DFT results

Compound; Space group; System; Theory; Remark; Average volume per atom [Å3/atom]; observed
Hg2SnPbAs4; I-42m, no. 121; -; PBEsol; -; 28.9; -
BaSrAuAs; F-43m, no. 216; -; r2SCAN; -; 29.8; -
LaYMo2N6; Pm, no. 6; +1.2% uniaxial strain along [001]; r2SCAN; -; 16.2; -
Hg2ZnSeTe2; I-4m2, no. 119; -; PET-MAD-S 1.6 (machine-learned potential); -; 31.1; -
In2Ga5P3As4; R3m, no. 160; -; PBEsol; -; 23.1; -
MgCaAuAg; F-43m, no. 216; -; HISS; -; 21.7; -
SrAg2PtGe; I4mm, no. 107; -; HSE06; -; 21.5; -
ScSbSe; P4/nmm, no. 129; -; HSE06; -; 23.9; -
InGaAl2P4; I-4; -; PBEsol; -; 21.5; -
Ti10CdIn; C2/m, no. 12; -2% uniaxial strain along [100]; optPBE-vdW; -; 17.8; -
Cs2LaBiTe4; P2/m; -; PET-OMat-S (machine-learned potential); -; 43.3; -
Sr2PbO4-type Cd2SnO4; -; -; MACE-MPA-0 (machine-learned potential); -; 13.2; volume = 12.51 Å³/atom (diffraction)
MgZnO2; Pmc21; -; r2SCAN+D3(BJ)-ATM; -; 11.7; -
PdSbAs; Pmn21, no. 31; +0.8% biaxial strain in the (001) plane; SevenNet-0 (machine-learned potential); doubtful: it relaxed to a cell whose proportions differ from the given one's by over 8%; 22.0; -
V2Al3; C2/m; -; MS-PBEl; -; 14.6; -
Ruddlesden-Popper Ba2ZrO4; -; -; r2SCAN; -; 16.9; volume = 17.16 Å³/atom (diffraction)
Ag3SbS2Te2; C2, no. 5; -; PBEsol; -; 26.9; -
SrCa3Ge4; Cm, no. 8; -1% uniaxial strain along [100]; PET-OMAD-S (machine-learned potential); -; 24.9; -
CuO; P3221, no. 154; -; HSE06+D3(BJ); -; 9.2; CuO (C2/c): volume = 10.13 Å³/atom (diffraction)
Mg3Zn3SnO8; C2/m, no. 12; -; HSE06; -; 10.6; -
Pd4AuSn; C2, no. 5; -; r2SCAN+SOC; -; 16.1; -
CV2; P-3m1; +3% uniaxial strain along [0001]; PBEsol; -; 10.8; unstrained CV2 (Pbcn): volume = 10.99 Å³/atom (diffraction)
La2Pt2Zn; C2/m, no. 12; -; HSEsol; -; 22.2; -
YRhSi; P4/nmm, no. 129; -; r2SCAN; -; 18.8; -
TiTe2; P63mc, no. 186; +3% biaxial strain in the (0001) plane; r2SCAN+D3(BJ); -; 28.5; unstrained TiTe2 (P-3m1): volume = 26.76 Å³/atom (diffraction)
BaCaLa2Rh; P4/mmm, no. 123; -; optB88-vdW; -; 37.2; -
Na2Pd3; C2/m, no. 12; -; HSE06; -; 20.6; -
La2NbAsO8; I-4m2, no. 119; -; HISS; -; 15.6; -
Ba2HfMnO6; Fm-3m, no. 225; -; HISS; not the ground state; 12.8; -
Ti6HfAl; P-6m2; -; HSE06; -; 17.7; -
CoB2; P63/mmc; -; r2SCAN; -; 7.6; -
MgZn2O3; P-4m2, no. 115; -; r2SCAN; -; 11.8; -